{"formula": "CdSb-type ZnAs", "case": "(010) surface plane, slab thickness = 3.7 Å", "xc": "PBE", "ionization potential [eV]": 4.7}
{"formula": "α-CdSO4", "sg": "Pmn21", "case": "(100) surface, 6.6 Å film", "xc": "PBE", "ionization potential [eV]": 7.6}
{"formula": "rhombohedral KYS2", "sg": "R-3m", "case": "(11-20) surface plane, slab thickness = 6.1 Å", "xc": "HSE06@PBE", "ionization potential [eV]": 5.0}
{"formula": "orthorhombic ordered Sn0.5Ge0.5", "sg": "Pmma", "case": "(100) surface plane, hydrogen-terminated film, 8.6 Å thick", "xc": "LDA", "ionization potential [eV]": 4.6}
{"formula": "GeBi2Te4", "sg": "R-3m", "case": "sheet, 2 layers", "xc": "vdW-DF-cx", "ionization potential [eV]": 4.9}
{"formula": "Hf2Pt2Se3S5", "case": "2D sheet", "xc": "LDA", "ionization potential [eV]": 5.9}
{"formula": "orthorhombic HInO2", "sg": "Pmn2_1", "case": "(100) surface plane, slab thickness = 13.3 Å", "xc": "PBE+D3", "ionization potential [eV]": 6.4}
{"formula": "rhombohedral GeSe", "case": "(11-20) surface plane, slab thickness = 11.7 Å", "experiment": "GeSe (orthorhombic (GeS-type, Pnma)): ionisation energy 5.47 eV (photoemission)", "xc": "PBE", "ionization potential [eV]": 4.7}
{"formula": "rhombohedral CdI2", "sg": "R3m", "case": "2D sheet, 3-layer stack", "xc": "HSE06+D3(BJ)", "ionization potential [eV]": 6.9}
{"formula": "rhombohedral Al2O3", "sg": "R3m", "case": "(11-20) surface plane, slab thickness = 7.5 Å", "xc": "PBEsol", "ionization potential [eV]": 6.7}
{"formula": "Sn3Se2S4", "case": "Zr substituting for Sn (site 1 of 2) in a sheet, 1 in 12", "xc": "PBE", "ionization potential [eV]": 6.5}
{"formula": "rhombohedral WSSe", "sg": "R3m", "case": "2D sheet, layer count 1", "xc": "PBEsol+D3(BJ)-ATM", "remark": "doubtful", "ionization potential [eV]": 5.1}
{"formula": "tetragonal HfO2", "sg": "P4_2/nmc", "case": "(100) surface plane, slab thickness = 5.3 Å", "xc": "HSE06@PBE", "ionization potential [eV]": 5.8}
{"formula": "chalcopyrite CuGaSe2", "sg": "I-42d", "case": "(110) surface, 4.0 Å film", "xc": "PBE", "ionization potential [eV]": 5.6}
{"formula": "ordered Mo0.5W0.5Se2", "case": "Cr(W) defect in a sheet, doped with 25% chromium", "xc": "PBEsol", "remark": "doubtful", "ionization potential [eV]": 5.3}
{"formula": "rock-salt SrO", "case": "(110) surface plane, slab thickness = 9.1 Å", "xc": "r2SCAN", "ionization potential [eV]": 3.1}